According to DFT-HSE06, K4ZnP2 in No. 166 has a theoretical VBM–CBM gap of 1.63 eV.
Experimentally, ScVO4 (I41/amd) has an optical gap of 3.49 eV (77 K, lowest band of the luminescence excitation spectrum). According to r²SCAN+rVV10, scandium orthovanadate in No. 63 has a theoretical VBM–CBM gap of 3.44 eV.
Experimentally, CuBr (cubic, F-43m) has a band gap of 2.94 eV (293 K). At the DFT-HSE06 level, CuBr-IV in P4/nmm shows a theoretical VBM–CBM gap of 2.54 eV.
At the DFT-r2SCAN level, GdCoC in P42/mmc shows a theoretical VBM–CBM gap of 0.00 eV.